Q: What does PBEsol give for ZnGeSi2N4 in I-4?
A: The average volume per atom is 11.2 A^3/atom.

Task: estimate the rVV10 result for Mn2CoS2O4 in No. 8 (ε_[010] = +1.6%, uniaxial).
Answer: average volume per atom 13.1 A^3/atom

Task: estimate the rigid-ion Morse (force field) result for ordered Ba2.5Sr0.5Ti2O7 in No. 38 (ε_[001] = +0.5%, uniaxial).
Answer: average volume per atom 14.1 A^3/atom

Task: estimate the PBEsol result for L10 PtFe in No. 123 ((001) plane strained biaxially by +0.8%) (remark: not the ground state).
Answer: average volume per atom 13.4 A^3/atom
Measurements on unstrained PtFe (P4/mmm) find a volume of 13.70 Å³/atom (diffraction).